DFT results

Fr2LiCeF6 (francium lithium cerium fluoride) [#225] was studied in r²SCAN+U (remark: the magnetic order is undecided), where its maximum atomic magnetic moment μ_max equals 0.94 Bohr magnetons, its magnetic polarization J equals 0.06 T and its energetic preference for ferromagnetism over the lowest-lying alternative ordering equals 0.0 meV per magnetic atom.
Within DFT-r2SCAN, CaGd2N2 [P4/nmm] is found to have an atomic volume of 19.4 Å³/atom.
Within r²SCAN+rVV10, Ca4Ni3C18 (calcium nickel carbide) [#164] is found to have a mass per unit volume of 3.19 g/cm^3, a decomposition energy ΔEd (compound minus competing phases) of 105 meV per atom, a cohesive energy Ec of 6.55 eV/atom and a total DOS at the Fermi energy of 0.31 per eV per atom.
Tl2TeBr6 [#87] was studied in DFT-HSE06, where its theoretical Eg (direct) equals 2.95 eV. In the lab, Tl2TeBr6 (P4/mnc) shows an optical gap of 2.06 eV (optical).
Ta3O7F [#35] was studied in DFT-r2SCAN, where its ε_elec from r2SCAN equals 5.04.
Within DFT-r2SCAN, TlSr2PoO6 [P-1] is found to have an atomic volume of 15.2 Å³/atom.
Ca7Tl3N2 (calcium thallium nitride) [#65] was studied in DFT-PBE, where its formation enthalpy equals -0.63 eV/atom.
Within PBEsol+DMFT at 600 K, copper sulphate [#85] (double counting: following, kelvin: 600) is found to have a smaller of the magnetic-ion shares of the valence and conduction band edge states in DMFT, taken as 0 when no gap exists or a wide band sets it of 46 %.
Within DFT-r2SCAN, TiWP2 (titanium tungsten phosphide) [#194] is found to have a K0 of 190 GPa.
Within DFT-HSE06, In2SeS [#160] is found to have a theoretical band-gap energy of 1.79 eV.
beta-cristobalite silicon dioxide [#227] was studied in r²SCAN0, where its theoretical band-gap energy equals 8.28 eV. In the lab, SiO2 (phase not stated) shows a band gap of 9.0 eV (300 K).
In2SbAs [#115] was studied in DFT-r2SCAN, where its mass per unit volume equals 5.57 g/cm^3, its decomposition energy ΔEd (compound minus competing phases) equals 25 meV per atom, its cohesive energy Ec equals 2.85 eV/atom and its total DOS at the Fermi energy equals 0.00 per eV per atom.
Within r²SCAN+rVV10, europium dichloride [#62] is found to have an atomic volume of 24.5 Å³/atom.
Cs2MnCrO4 (cesium manganese chromium oxide) [#36] was studied in r²SCAN+rVV10 (remark: the magnetic order is undecided), where its maximum atomic magnetic moment μ_max equals 3.75 Bohr magnetons, its magnetic polarization J equals 0.00 T and its energetic preference for ferromagnetism over the lowest-lying alternative ordering equals -77 meV per magnetic atom.
Na3Ir4Si4 (sodium iridium silicide) [#217] was studied in DFT-PBE, where its net magnetic moment μ equals 0.00 μB/atom.
Within PBEsol against the same mixture, CaZrTeO6 [#149] (compare: mixture) is found to have a PBEsol decomposition energy ΔE_decomp (compound minus competing-phase mixture) of 48 meV per atom.
Within r²SCAN+U, CsCrF4 (cesium chromium fluoride) [#123] is found to have a net magnetic moment μ of 0.00 μB/atom.
Within PBE+U, SnVCl4 (tin vanadium chloride) [#24] is found to have an atomic volume of 30.6 Å³/atom.
ScNbO3(TeO3) [#143] was studied in DFT-HSE06, where its formation enthalpy equals -2.30 eV/atom.
Within DFT-r2SCAN, ReMn6Ir6 intermetallic [#139] is found to have a maximum atomic magnetic moment μ_max of 3.62 Bohr magnetons, a magnetic polarization J of 0.00 T, an absolute DOS spin polarization at EF of 0.0 % and an energetic preference for ferromagnetism over the lowest-lying alternative ordering of -360 meV per magnetic atom.
Within r²SCAN+U, FeVO3F [#9] is found to have a formation enthalpy of -2.27 eV/atom.
Within DFT-r2SCAN, Li2CoH7 (lithium cobalt hydride) [#44] (NSP calculation) is found to have a mass per unit volume of 1.90 g/cm^3 and a cohesive energy Ec of 2.63 eV/atom.
Within DFT-r2SCAN, LiHgIr2Te4 (lithium mercury iridium telluride) [#164] is found to have a formation enthalpy of -0.40 eV/atom.
Ca2FeTaO6 [P21/m] was studied in r²SCAN+U, where its net magnetic moment μ equals 0.00 μB/atom.